Q: What does DFT-HSE06 give for hexagonal Fe2(SeO3)3 (ferric selenite) in P6_3/m, #176?
A: The largest site-resolved magnetic moment is 3.99 μB, the magnetization is 0.00 T and the energy gain of the FM state over the most stable alternative spin configuration is -21 meV per magnetic atom.

Q: What does revTPSS give for L10-ordered MnGa?
A: The largest site-resolved magnetic moment is 2.50 μB, the magnetization is 1.12 T, the Fermi-level spin polarization magnitude is 23 % and the energy gain of the FM state over the most stable alternative spin configuration is 47 meV per magnetic atom.
Measurements on MnGa (L1_0, P4/mmm) find a saturation magnetisation of 0.78 T.

Q: What does DFT-r2SCAN give for tetragonal GdCoGa5 in P4/mmm, #123?
A: The largest site-resolved magnetic moment is 7.09 μB, the magnetization is 0.00 T, the Fermi-level spin polarization magnitude is 0.00 % and the energy gain of the FM state over the most stable alternative spin configuration is -21 meV per magnetic atom.

Q: What does DFT-r2SCAN give for orthorhombic Tc2Si in Pnma, #62 (remark: the magnetic order is undecided)?
A: The largest site-resolved magnetic moment is 0.38 μB, the magnetization is 0.00 T, the Fermi-level spin polarization magnitude is 0.00 % and the energy gain of the FM state over the most stable alternative spin configuration is -2 meV per magnetic atom.

Q: What does DFT-r2SCAN give for cubic CoIn4 in Im-3m, #229?
A: The largest site-resolved magnetic moment is 1.29 μB, the magnetization is 0.13 T, the Fermi-level spin polarization magnitude is 1 % and the energy gain of the FM state over the most stable alternative spin configuration is 116 meV per magnetic atom.

Task: estimate the DFT-r2SCAN result for Mn5SiB2 in I4/mcm.
Answer: largest site-resolved magnetic moment 2.39 μB, magnetization 1.39 T, Fermi-level spin polarization magnitude 45 % and energy gain of the FM state over the most stable alternative spin configuration 56 meV per magnetic atom
Measurements on it find a saturation moment per atom of 0.7662 μB (polycrystal, 5 K, SQUID magnetometry).

Task: estimate the OFR2 result for B2 FeCo in Pm-3m.
Answer: largest site-resolved magnetic moment 2.88 μB, magnetization 2.41 T, Fermi-level spin polarization magnitude 54 % and energy gain of the FM state over the most stable alternative spin configuration 240.4 meV per magnetic atom
Measurements on it find an ordered moment of 3 μB (CuZn type, for Fe, ordered state) and a saturation magnetisation of 2.433 T (wairauite).

Task: estimate the r2SCAN+U result for NiThO3 in Pnma.
Answer: largest site-resolved magnetic moment 1.65 μB, magnetization 0.00 T and energy gain of the FM state over the most stable alternative spin configuration -62 meV per magnetic atom